Calculated properties

orthorhombic Sc3HfZr2Ru3Ir3 (#44) / HSE06 / formation energy per atom: -1.09 eV atom⁻¹
orthorhombic BaSn2Te3 (#26) / PET-MAD-S 1.6 (machine-learned potential) / GH: 15.42 GPa / E_VRH: 39.15 GPa / Hill-averaged Poisson ratio: 0.270 / polycrystalline longitudinal sound velocity: 2.905 km s⁻¹ / aggregate shear-wave velocity VS: 1.631 km s⁻¹ / elastic-constant Debye temperature TD: 163.4 K
Heusler ScNi2In / r²SCAN / near-Fermi-level density of states (DOS, window half-width ≈ 0.4 eV): 0.642 states/eV per atom
monoclinic Ag2Sn (#12), silicon substituting for tin, sublattice concentration 1/12 / LDA / near-Fermi-level density of states (DOS, window half-width ≈ 0.4 eV): 0.328 states/eV per atom
monoclinic SnGe9Si2 (#8), gallium substituting for germanium (site 4 of 9), sublattice concentration 1/27 / GGA-PBEsol / substitution energy E_sub: 0.14 eV
monoclinic Rb3BAs2(110) surface (#15), slab thickness = 6.5 Å / PBEsol+D3 / electron affinity (EA): 0.88 eV
orthorhombic BaPdZnSb2 (#67), bismuth substituting for antimony (4-fold site), sublattice concentration 1/12 / HISS / near-Fermi-level density of states (DOS, window half-width ≈ 0.4 eV): 0.198 states/eV per atom
orthorhombic Pd14BiPbAs4 (#65) / MS-B86bl / calculated band gap: 0.00 eV
tetragonal CaRh2Al2(100) surface (#129), slab thickness = 6.4 Å / GGA-PBEsol / E_surf: 1.55 J m-2
monoclinic InGa2B2Sb5 (#8), neutral antimony antisite on the boron site (site 2 of 2), supercell size: 30 atoms / GGA-PBEsol / mean radial shift ⟨Δr⟩ of the defect's first neighbours (negative if inward): 0.318 Å / largest displacement magnitude among host-lattice atoms: 0.546 Å
monoclinic KRuPb2O6(010) surface (#14), slab thickness = 9.4 Å / GGA-PBEsol / E_surf: 0.28 J m-2
monoclinic Pt5Sn (#12) / HSE06 (remark: doubtful: it includes the strain energy of another functional's geometry) / formation energy per atom: -0.33 eV atom⁻¹
HgZn2S3 (Imm2), (100) surface, 3.9 Å film / HSE06 / ionization energy: 6.56 eV
δ-Al3Ni2, bismuth substituting for aluminum (6-fold site), sublattice concentration 1/18 / HSE06 / near-Fermi-level density of states (DOS, window half-width ≈ 0.4 eV): 0.208 states/eV per atom
tetragonal Sc5In4Ga(101) surface (#123), slab thickness = 9.4 Å / LDA / calculated band gap: 0.00 eV
In2S2Se, neutral vacant sulfur site in a sheet, supercell size: 35 atoms / BEEF-vdW (remark: doubtful) / work function φ: 5.43 eV
CaLa2Te3, (10-10) film, about 12 Å thick ({211} on the underlying cubic axes) / GGA-PBEsol / work function φ: 3.24 eV
CoRhZnB (P21) / SG4 (remark: doubtful: it includes the strain energy of another functional's geometry) / formation energy referenced to the Cmcm phases of Rh2ZnB and Co2ZnB: 36.12 meV/atom
rhombohedral Al3BP2As2 (#160), neutral vacant boron site, supercell size: 32 atoms / GGA-PBEsol (remark: doubtful: the moment doesn't fit the electron count, so bands are partly filled on this k-mesh) / calculated E_LUMO − E_HOMO: 0.000 eV
tetragonal ScPd14Au (#123), neutral vacant palladium site (site 3 of 5), supercell size: 32 atoms, reference: pure elements / BEEF-vdW (remark: doubtful: it includes the strain energy of another functional's geometry) / E_form: 1.17 eV
ZrRhAl2 (P4/mmm), In substituting for Al, 1 in 16 / r2SCAN+SOC / near-Fermi-level density of states (DOS, window half-width ≈ 0.4 eV): 0.545 states/eV per atom
Mg2ZnN2 (C2/m), (100) surface, 4.6 Å film / r2SCAN+D3(BJ)-ATM / ionization energy: 4.08 eV
Y3GaSe2 (Immm), (010) surface, 11.5 Å film / r²SCAN / calculated band gap: 0.00 eV
TiAu2Ga (P4/mmm) / HSE06 / near-Fermi-level density of states (DOS, window half-width ≈ 0.4 eV): 0.401 states/eV per atom / spin polarization P close to the Fermi level: 9.31 % / highest spin magnetic moment among all atomic sites: 0.913 μ_B
monoclinic K2SrZn2Se4 (#12) / SevenNet-0+D3(BJ) (machine-learned potential) / formation energy per atom: -1.22 eV atom⁻¹
tetragonal TiPdNiAu(100) surface (#119), slab thickness = 9.6 Å / MS-B86bl / near-Fermi-level density of states (DOS, window half-width ≈ 0.2 eV): 0.752 states/eV per atom
scheelite-type SrMoO4 (I41/a), Ti substituting for Mo, 1 in 4 / MS-PBEl / calculated maximum gap around the Fermi energy: 2.919 eV / calculated E_LUMO − E_HOMO: 0.620 eV
CaMgMo2O8 (P422) / LDA (remark: doubtful: it includes the strain energy of another functional's geometry) / formation energy per atom: -2.69 eV atom⁻¹
Mg2Au (Pnma) / r²SCAN / a-axis length: 6.011 Å / unit-cell parameter b: 4.470 Å / unit-cell edge length c: 8.441 Å; vs experiment: a = 6.114, b = 4.52, c = 8.256 Å (diffraction, on the paper's own axes)
TaW7 (Pm-3), Mn substituting for W (14-fold site), 1.79% Mn / HSE06 (remark: doubtful) / near-Fermi-level density of states (DOS, window half-width ≈ 0.4 eV): 0.391 states/eV per atom
stannite Cu2CdSnSe4 (I-42m), Rh substituting for Sn, 1 in 4 / GGA-PBEsol / substitution energy E_sub: 1.41 eV
monoclinic La2Ni2Ga (#15) / BEEF-vdW / near-Fermi-level density of states (DOS, window half-width ≈ 0.4 eV): 0.774 states/eV per atom